{"formula": "BaSi (barium monosilicide)", "sg": "Cmcm, #63", "case": "no spin", "xc": "r2SCAN", "E_form [eV atom⁻¹]": -0.53, "experiment": "BaSi (Cmcm): formation enthalpy = -100.2 kJ/mol (powder, Knudsen effusion vapour pressures)"}
{"formula": "Y₃In₅O₁₂", "sg": "Ia3̄d, #230", "xc": "r2SCAN", "E_form [eV atom⁻¹]": -2.50}
{"formula": "TiPt3Cu2", "sg": "Cmmm", "xc": "r2SCAN", "E_form [eV atom⁻¹]": -0.62}
{"formula": "Ag₂SiTe₃", "sg": "Imm2, #44", "xc": "r2SCAN+rVV10", "E_form [eV atom⁻¹]": -0.04}
{"formula": "Pm₁₆TeSe₇O₄₈", "sg": "P1̄, #2", "xc": "r2SCAN", "E_form [eV atom⁻¹]": -2.52}
{"formula": "GdPt₄In", "sg": "F4̄3m, #216", "xc": "r2SCAN", "E_form [eV atom⁻¹]": -0.87}
{"formula": "Mo₇(AsF₆)F₄₂", "sg": "Immm, #71", "xc": "HSE06+D3", "E_form [eV atom⁻¹]": -2.35}
{"formula": "Y₇OsPd₄₀Sn₈", "sg": "I4/mmm, #139", "case": "no spin", "xc": "r2SCAN", "E_form [eV atom⁻¹]": -0.62}
{"formula": "Ag₂CO₃ (disilver carbonate)", "sg": "P2₁/m, #11", "xc": "r2SCAN+rVV10", "E_form [eV atom⁻¹]": -0.87, "experiment": "formation enthalpy = -506 kJ/mol (monoclinic, 298 K)"}
{"formula": "Bi₂SbSe₃", "sg": "P3̄m1, #164", "xc": "r2SCAN+D4", "E_form [eV atom⁻¹]": -0.36}
{"formula": "Hf₂Ga", "sg": "I4/mcm, #140", "xc": "r2SCAN+rVV10", "E_form [eV atom⁻¹]": -0.48}
{"formula": "Na6ZnZr3Si2O8(PO4)4", "sg": "P1", "xc": "r2SCAN+rVV10", "E_form [eV atom⁻¹]": -2.80}
{"formula": "NbNi₄", "sg": "I4/m, #87", "xc": "r2SCAN", "E_form [eV atom⁻¹]": -0.17}
{"formula": "NbO", "sg": "Pm-3m", "xc": "r2SCAN", "E_form [eV atom⁻¹]": -2.23, "experiment": "formation enthalpy = -2.1046 eV/atom (298 K)"}
{"formula": "CaP₃ (calcium triphosphide)", "sg": "C2/m, #12", "xc": "HSE06", "E_form [eV atom⁻¹]": -0.69}
{"formula": "Mn₂RhTe₆", "sg": "C2/m, #12", "xc": "r2SCAN+rVV10", "E_form [eV atom⁻¹]": -0.41}
{"formula": "Ag₂HgSnTe₂S₂", "sg": "C2, #5", "xc": "r2SCAN", "E_form [eV atom⁻¹]": -0.23}
{"formula": "Li₅GeP₃", "sg": "C2/c, #15", "xc": "r2SCAN", "E_form [eV atom⁻¹]": -0.60}
{"formula": "NaTaWO6", "sg": "Imma", "xc": "r2SCAN+rVV10", "E_form [eV atom⁻¹]": -2.62}
{"formula": "SrSnO₂", "sg": "P2₁/m, #11", "xc": "rev-vdW-DF2", "E_form [eV atom⁻¹]": -2.17}
{"formula": "MgZn₂S₃", "sg": "Cmc2₁, #36", "xc": "HSE06", "E_form [eV atom⁻¹]": -1.17}
{"formula": "Cu2InS3", "sg": "Fdd2", "xc": "HSE06", "E_form [eV atom⁻¹]": -0.45}
{"formula": "InNb₃O₉", "sg": "P2₁, #4", "xc": "r2SCAN", "E_form [eV atom⁻¹]": -2.66}
{"formula": "Ca₂Pt₂Pb", "sg": "C2/c, #15", "xc": "r2SCAN", "E_form [eV atom⁻¹]": -0.90}